DFT results

| formula | symmetry | theory | remark | computed VBM–CBM gap [eV] | observed |
|---|---|---|---|---|---|
| brucite Mg(OH)2 | P-3m1 | evGW0 | - | 8.69 | - |
| NaGe<sub>2</sub>AsCl<sub>14</sub> | P-31c | DFT-HSE06 | - | 2.88 | - |
| ScBiBa<sub>2</sub>O<sub>6</sub> | Fm-3m | DFT-HSE06 | - | 3.55 | - |
| GeOF2 | Cmcm | DFT-HSE06 | - | 5.55 | - |
| cadmium selenate | Pmn2<sub>1</sub> | DFT-HSE06 | - | 4.21 | - |
| HgBiO<sub>2</sub>Cl | Cmcm | r2SCAN+rVV10 | - | 0.85 | - |
| PbSnF8 | I-4m2 | DFT-HSE06 | - | 4.13 | - |
| BiI<sub>2</sub>O<sub>6</sub>Br | C2 | DFT-HSE06 | - | 3.68 | - |
| CdCuI<sub>3</sub> | P-3m1 | DD-r2SCANH with spin-orbit coupling | - | 2.45 | - |
| La<sub>6</sub>ThO<sub>12</sub> | C2/m | DFT-r2SCAN | - | 4.03 | - |
| NiTbSb<sub>2</sub> | P4/nmm | DFT-r2SCAN | 4f levels left out | 0.00 | - |
| Pd3Pb4 | P-3m1 | r2SCAN+rVV10 | - | 0.00 | - |
| iridium trifluoride | C2/m | DFT-HSE06 | - | 3.71 | - |
| Cs<sub>2</sub>CuS<sub>2</sub>H | P2<sub>1</sub>/m | DFT-HSE06 | - | 2.53 | - |
| potassium lutetium sulfide | R-3m | DFT-HSE06 | - | 3.32 | optical gap = 4.03 eV (at room temperature, by photoluminescence excitation, on Eu-doped single-crystalline platelets) |
| BiTlF<sub>8</sub> | P-1 | DFT-HSE06 | - | 3.70 | - |
| AlRuY<sub>2</sub> | Fm-3m | DFT-r2SCAN | - | 0.00 | - |
| AgGeI<sub>3</sub> | P3m1 | DFT-HSE06 | - | 1.23 | - |
| TiZn | P4/mmm | DFT-r2SCAN | - | 0.00 | - |
| Ir<sub>3</sub>LiB<sub>4</sub> | P6<sub>3</sub>/m | DFT-r2SCAN | - | 0.00 | - |
| LiClO3 | R-3 | DFT-HSE06 | - | 6.50 | - |
| orthorhombic CaZrO3 | Pnma | GW (G0W0 from r2SCAN) | - | 6.27 | - |
| FeSr<sub>2</sub>O<sub>4</sub> | I4/mmm | r2SCAN+U | - | 0.00 | - |
| Mn<sub>2</sub>ThSi<sub>2</sub> | I4/mmm | DFT-PBE | - | 0.00 | - |
| CaDySi | Pnma | DFT-r2SCAN | 4f levels left out | 0.00 | - |
| SiTe | R-3m | r2SCAN+D4 | - | 0.00 | SiTe (amorphous): optical gap = 1.24 eV (mobility edge to mobility edge transition, pump-probe reflectivity) |
| Pb<sub>2</sub>Pt | Fm-3m | DFT-r2SCAN | - | 0.00 | - |
| Ba2CaCrO6 | Fm-3m | DFT-r2SCAN | - | 0.72 | - |
| YLiRb<sub>2</sub>F<sub>6</sub> | Fm-3m | DFT-HSE06 | - | 9.35 | - |
| PbSrTeO<sub>6</sub> | P312 | DFT-HSE06 | - | 3.40 | - |
| rammelsbergite (nickel diarsenide) | - | DFT-r2SCAN | - | 0.00 | band gap = 0.05 eV (β, rammelsbergite, marcasite type, ceramic, thermal gap, approximate, from data at 400-500 K, resistivity vs temperature) |
| In<sub>2</sub>Ba<sub>3</sub>O<sub>5</sub>Cl<sub>2</sub> | I4/mmm | DFT-HSE06 | - | 2.93 | - |